With LDA, we obtain for Zr2Ga [I4/mcm] a density of states N(E) averaged over approximately E_F ± 0.2 eV of 0.872 states/eV per atom.

Calculations on antifluorite Mg₂Sn [Fm3̄m, no. 225] (at 2 GPa) with PBE (remark: doubtful) yield a density of states N(E) averaged over approximately E_F ± 0.2 eV of 0.070 states/eV per atom.

In the lab, Al3Sc (Pm-3m) shows a shear modulus of 68 GPa and a Young's modulus of 166 GPa (295 K). With PBE, we obtain for L12 Al₃Sc a density of states N(E) averaged over approximately E_F ± 0.2 eV of 0.328 states/eV per atom, a Fermi velocity averaged over the Fermi surface of 7.307 10⁵ m/s, a G_Hill of 68.03 GPa, a Young's modulus E in the Hill approximation of 161.8 GPa, an elastic stiffness c11 of 174.8 GPa and an elastic stiffness c12 of 42.78 GPa.

Calculations on HfPtRuSi₂ [I4̄m2, no. 119] with PBEsol yield a density of states N(E) averaged over approximately E_F ± 0.2 eV of 0.352 states/eV per atom, a G_Hill of 93.33 GPa, a Young's modulus E in the Hill approximation of 244.4 GPa, an elastic stiffness c11 of 324.9 GPa, an elastic stiffness c12 of 163.7 GPa and an elastic stiffness c13 of 142.7 GPa.

With AM05, we obtain for MgCu2Ge [Fm-3m] a density of states N(E) averaged over approximately E_F ± 0.2 eV of 0.246 states/eV per atom and a Fermi velocity averaged over the Fermi surface of 7.409 10⁵ m/s.

With LDA, we obtain for D022 Ga₃Nb (ε_biax = -1.5% in the (001) plane) a density of states N(E) averaged over approximately E_F ± 0.2 eV of 0.159 states/eV per atom, a Fermi velocity averaged over the Fermi surface of 3.882 10⁵ m/s, an energy difference ΔE with respect to the unstrained lattice of 8.235 meV/atom and an average in-plane stress (tensile positive) of -6.012 GPa.

Calculations on CuS₂ [Pnnm, no. 58] with optB88-vdW yield a density of states N(E) averaged over approximately E_F ± 0.2 eV of 0.414 states/eV per atom.

Experiment gives Li (Im-3m) a shear modulus of 4.2 GPa (β (bcc, A2)), a Young's modulus of 11.7 GPa (bcc), a C11 of 13.5 GPa (cubic, single crystal, 298 K, adiabatic) and a C12 of 11.44 GPa (bcc, single crystal, 298 K). Calculations on body-centered cubic Li with PBE yield a density of states N(E) averaged over approximately E_F ± 0.2 eV of 0.481 states/eV per atom, a Fermi velocity averaged over the Fermi surface of 8.371 10⁵ m/s, a G_Hill of 4.34 GPa, a Young's modulus E in the Hill approximation of 11.77 GPa, an elastic stiffness c11 of 14.88 GPa and an elastic stiffness c12 of 13.24 GPa.

Calculations on CsCl-type MgPd [Pm3̄m, no. 221] (+2% biaxial strain in (001), no Poisson relaxation) with LDA yield a density of states N(E) averaged over approximately E_F ± 0.2 eV of 0.418 states/eV per atom.

With r²SCAN, we obtain for CN₂VZr₂ [P3m1, no. 156] (constrained to the Ti₂VCN₂ lattice) a density of states N(E) averaged over approximately E_F ± 0.2 eV of 0.305 states/eV per atom, a directionally averaged bare plasma frequency of 5.455 eV, an ab-plane unscreened plasma frequency of 5.326 eV, a bare c-axis plasma frequency ω_p,c of 5.706 eV, a product of resistivity and electron mean free path, averaged over directions of 10.52 10⁻¹⁶ Ω m² and a ρλ figure of merit for basal-plane transport of 10.52 10⁻¹⁶ Ω m².

Calculations on HfSeTe [R3m] (on the lattice of MoSeTe) with PBE+D3(BJ) yield a density of states N(E) averaged over approximately E_F ± 0.2 eV of 0.820 states/eV per atom and a Fermi velocity averaged over the Fermi surface of 3.501 10⁵ m/s.

In the lab, unstrained V (Im-3m) shows a plasma energy of 4.92 eV (from infrared Drude fit, optical) and a plasma energy of 5.29 eV (from infrared Drude fit, optical). With r²SCAN, we obtain for body-centered cubic V (+0.5% axial strain in the [001] direction) a density of states N(E) averaged over approximately E_F ± 0.2 eV of 1.664 states/eV per atom, a Fermi velocity averaged over the Fermi surface of 4.131 10⁵ m/s, a directionally averaged bare plasma frequency of 8.195 eV, an ab-plane unscreened plasma frequency of 8.213 eV, a bare c-axis plasma frequency ω_p,c of 8.159 eV and a product of resistivity and electron mean free path, averaged over directions of 3.527 10⁻¹⁶ Ω m².